## Ru2Co2Ni (I4mm, tetragonal)
r²SCAN results
average DOS within approximately ±0.2 eV of the Fermi level: 1.083 states/eV per atom
spin polarization P close to the Fermi level: -20.26 %
largest atomic spin magnetic moment: 2.018 Bohr magnetons

## C5H6O2 (P2_1/c, monoclinic), at 1.5 GPa
HSE06+D3(BJ) results
minimum optical phonon frequency ω_min at the Γ point (imaginary modes negative): 42.69 cm-1

## Pb2ScBiSn2O9 (Cmmm, orthorhombic), on the lattice of Ba2ScBiSn2O9
GGA-PBEsol results
median optical transition energy: 5.201 eV

## FeNi5 (P4/mmm, tetragonal)
HSE results
average DOS within approximately ±0.2 eV of the Fermi level: 0.419 states/eV per atom
spin polarization P close to the Fermi level: -51.97 %
largest atomic spin magnetic moment: 3.155 Bohr magnetons

## Rb4WO5 (I4)
GGA-PBEsol results
average ε_∞: 3.100
long-wavelength refractive index n_∞ averaged over polarisation directions: 1.761
linear birefringence (e-ray index minus o-ray index): -0.113

## Pt4Co4Al (I4/mmm, tetragonal)
r²SCAN results
ΔE_f: -0.30 eV atom⁻¹

## In4GaP3As2 (Imm2), +1% biaxial strain in the (001) plane
r²SCAN results
energy relative to the unstrained structure: 1.455 meV/atom
mean in-plane normal stress in the tension-positive convention: 0.919 GPa

## ordered MoPtSe3.5Te0.5 (P3m1, trigonal)
MS0 results
remark: doubtful: it includes the strain energy of another functional's geometry
ΔE_f: -0.27 eV atom⁻¹

## MgTiFe4 (F-43m, cubic)
EAM (force field) results
isotropic aggregate V_P: 6.652 km/s
polycrystalline transverse sound velocity: 3.585 km/s
Debye temperature from elastic constants: 493.6 K

## TiAg2Al (P4/mmm, tetragonal)
GGA-PBEsol results
magnetic moment per atom: 0.22 μB per atom

## PbBiSe2F (P4/nmm, tetragonal)
GGA-PBEsol results
calculated electronic band gap: 0.74 eV

## Pb2B2SiO7 (P-42_1m, tetragonal), on the lattice of Ca2B2SiO7
r²SCAN results
calculated lowest direct band-gap energy E_dir: 3.931 eV

## ordered W0.25Mo0.75 (P2_1/m, monoclinic)
DFT-LDA results
remark: doubtful: it includes the strain energy of another functional's geometry
ΔE_f: 0.38 eV atom⁻¹

## WRe2S4Se2 (P-6m2, hexagonal)
rev-vdW-DF2 results
remark: doubtful
magnetic moment per atom: 0.08 μB per atom

## W2Mo (Cmcm, orthorhombic), +1.6% biaxial strain in the (001) plane
EAM (force field) results
energy relative to the unstrained structure: 12.50 meV/atom
mean in-plane normal stress in the tension-positive convention: 7.652 GPa

## ZnPbHg6Te8 (Pm, monoclinic)
HSE results
remark: doubtful
calculated lowest direct band-gap energy E_dir: 0.713 eV

## Ga5Al3Te3Se5 (P3m1), at 2 GPa
HSE06+D3 results
remark: doubtful: two programs disagree under rev-vdW-DF2
hole effective mass (harmonic mean over directions): 0.307 mₑ

## YWAs3 (P21/m)
GGA-PBEsol results
589 nm reflectivity: 38.76 %
refractive index at 589 nm: 2.618
imaginary part of the refractive index at 589 nm: 2.003
refractive index at 193 nm: 1.526
imaginary part of the refractive index at 193 nm: 1.736

## Co4P4Se3S (R3), +1% biaxial strain in the (11-20) plane
PET-OMAD-S (machine-learned potential) results
V/N: 13.9 Å³/atom

## ordered Sn2CTe0.5Se0.5 (P-6m2, hexagonal)
r²SCAN results
mass density: 7.217 g/cm3
mean nearest-neighbor separation: 2.627 angstrom
unit-cell edge length a: 3.731 angstrom
cell length c: 13.47 angstrom
mean Sn-site bond distance (CN = 3): 2.504 angstrom

## CsAgC2 (P4_2/mmc, tetragonal)
HSE results
calculated electronic band gap: 3.58 eV

## BeAu2F4 (I-42m)
r²SCAN results
ΔE_f: -1.68 eV atom⁻¹

## Hf2MnIr2NiAl2 (P-4m2)
GGA-PBEsol results
mass density: 12.97 g/cm3
mean nearest-neighbor separation: 2.655 angstrom
unit-cell edge length a: 4.344 angstrom
cell length c: 6.166 angstrom
mean Hf-site bond distance (CN = 8): 2.664 angstrom

## Sr4AuZn3 (Pmm2, orthorhombic), -2% biaxial strain in the (001) plane
HSE results
V/N: 31.5 Å³/atom

## ordered Mg0.25Cd0.25Hg0.5Se (R3m, rhombohedral)
mBJ results
hole effective mass (harmonic mean over directions): 0.270 mₑ

## AgCuHgSnTe4 (I-4, tetragonal), -1.5% uniaxial strain along [100]
SevenNet-0 (machine-learned potential) results
V/N: 32.9 Å³/atom

## Ga2Si2Se7 (C2/m, monoclinic)
r²SCAN results
mean first-shell distance ⟨R⟩ for the Se site: 2.318 angstrom

## Ru2CoNiAl4 (P4mm)
GGA-PBEsol results
elastic stiffness constant C33: 337.7 GPa
elastic stiffness constant C44: 124.8 GPa
ν_VRH: 0.267
isotropic aggregate V_P: 6.920 km/s
polycrystalline transverse sound velocity: 3.899 km/s
Debye temperature from elastic constants: 557.9 K

## EuHgPb (P6_3mc, hexagonal)
MACE-MPA-0 (machine-learned potential) results
V/N: 30.3 Å³/atom

## C28H24N2O4S4 (P-1, triclinic), at 1 GPa
rVV10 results
remark: doubtful: the cell isn't fully relaxed
V/N: 9.5 Å³/atom
measured: C28H24N2O4S4 (P-1) at ambient pressure: volume 10.78 Å³/atom (296 K, diffraction)

## Zn2ScPd3 (P4/mmm, tetragonal)
PET-OMat-S (machine-learned potential) results
ΔE_f: -0.69 eV atom⁻¹

## ordered PbHg1.5Zn0.5S3 (P3m1, trigonal)
TASK results
electron band mass: 0.27 mₑ